DFT results

PET-OMat-S (machine-learned potential) run on BaInPdSn (space group R3m) finished: elastic modulus C44 = 20.46 GPa, Hill-averaged Poisson ratio = 0.318, polycrystalline P-wave velocity = 3.194 km s⁻¹, transverse wave speed c_T in a polycrystalline solid = 1.651 km s⁻¹, Debye temperature from elastic constants = 176.8 K
PBEsol run on TiNiSi4 (space group P4/mmm), +0.8% biaxial strain in the (100) plane finished: intrinsic resistivity at 300 K = 15.5 uOhm cm
PBEsol run on NaBaSb (space group P4/nmm) finished: calculated minimum direct band gap = 0.456 eV
GFN1-xTB (tight binding) run on ordered AlP0.125As0.625Sb0.25 (space group R3m) finished: average volume per atom = 22.5 Å^3/atom
PBEsol run on Ge3LaPt (space group I4mm) finished: formation energy per atom = -0.81 eV per atom
vdW-DF3-opt2 run on BaLaSb2Zn2 (space group P-3m1) finished: density of states N(E) averaged over approximately E_F ± 0.2 eV = 0.587 states/eV per atom
PBEsol run on AsGa2InSb2 (space group I-4m2) finished: average volume per atom = 28.4 Å^3/atom
PBEsol run on AgCo2Zr2 (space group Immm), ε_biax = +1.5% in the (001) plane, all other strains zero finished: minimum optical phonon frequency ω_min at the Γ point (imaginary modes negative) = 107.0 cm⁻¹
HSE06 run on MnO3Si (space group R-3) finished: calculated minimum direct band gap = 5.457 eV, maximum local spin moment = 4.320 Bohr magnetons
r2SCAN run on Rh3Zn (space group P4/mmm) finished: density = 11.41 g/cm³, mean NN distance = 2.655 Å, lattice parameter a = 2.727 Å, c = 7.320 Å, mean Rh-site bond distance (CN = 12) = 2.683 Å
MS-B86bl run on CuPd (space group R-3m) finished: average volume per atom = 13.1 Å^3/atom; vs expt.: CuPd (Pm-3m): volume = 13.34 Å³/atom (diffraction)
PET-OMat-S (machine-learned potential) run on HgMn3Se3Te (space group P3m1) (remark: not the ground state; without LO-TO splitting) finished: highest-frequency Γ mode without LO–TO splitting = 203 cm⁻¹
PET-OMat-S (machine-learned potential) run on ordered Ga0.5Al0.5N (space group Pmn21), (001) in-plane biaxial strain of -3% finished: strain energy E_s = 28.69 meV atom⁻¹, average of the two in-plane principal stresses (tension taken as positive) = -14.35 GPa
PBEsol run on BCuS2 (space group P21) (remark: doubtful) finished: low-frequency dielectric constant = 11.5
TPSS run on C2GeSi2 (space group R-3m) finished: calculated E_g = 0.00 eV
r2SCAN run on ordered Mg0.4Cd0.4Hg0.2Se0.2Te0.8 (space group Cm), ε_biax = -3% in the (010) plane, all other strains zero finished: minimum optical phonon frequency ω_min at the Γ point (imaginary modes negative) = 18.28 cm⁻¹
r2SCAN+D3(BJ) run on F (space group R-3m), at p = 3 GPa (remark: doubtful) finished: (V − V_0)/V_0 = -18.50 %
PBEsol run on NiPtSi4 (space group P4/mmm) finished: density of states N(E) averaged over approximately E_F ± 0.4 eV = 0.297 states/eV per atom, highest phonon frequency at q = 0 for the cell used in the calculation = 422.1 cm⁻¹, formation energy referenced to the Fm-3m phases of NiSi2 and PtSi2 = 27.57 meV atom⁻¹
r2SCAN+rVV10 run on Al2O6Sr3 (space group I4/mmm) finished: m_h* (harmonic average over directions) = 1.083 m₀
AM05 run on AsIn5N2P2 (space group R3m) (remark: doubtful: it includes the strain energy of another functional's geometry) finished: formation energy per atom = 0.08 eV per atom
HSE06 run on ordered NaCd0.5Zn0.5P (space group P-6m2) finished: calculated minimum direct band gap = 1.050 eV
HSE06 run on IrMoRhV (space group Pmmm) finished: bulk elastic modulus = 309 GPa
r2SCAN+D3(BJ)-ATM run on ordered K0.25Rb0.75F2 (space group Immm) finished: formation energy per atom = -1.85 eV per atom
WC run on SbTeZn2 (space group P-6m2) finished: calculated E_g = 0.00 eV